Computed values

crystal	symmetry	system	experimental value	method	remark	result
LaYO3(11-20) surface	P-3m1, #164	5.6 Å thick film	-	r2SCAN	doubtful: the cell's symmetry or starting geometry may have kept it from a lower structure	average distance from each atom to its closest neighbor 2.238 Å; film thickness measured between the outermost atomic centers 4.168 Å; separation of the closest pair of atoms 2.106 Å
chalcopyrite CuInSe2(110) surface	I-42d, #122	4.2 Å thick film	-	AM05	doubtful: it includes the strain energy of another functional's geometry	surface energy per unit area 0.34 J m⁻²
Y2O3(0001) surface	R-3c, #167	12.7 Å thick film	bulk Y2O3 (Ia-3): optical gap = 5.61 eV (polycrystal, Tauc analysis of the UV absorption edge)	HSE06@PBE	-	computed VBM–CBM gap 3.71 eV
WMoTe4	Cm, #8	nanosheet, 3-layer slab	-	AM05	-	computed direct gap Eg,dir 0.979 eV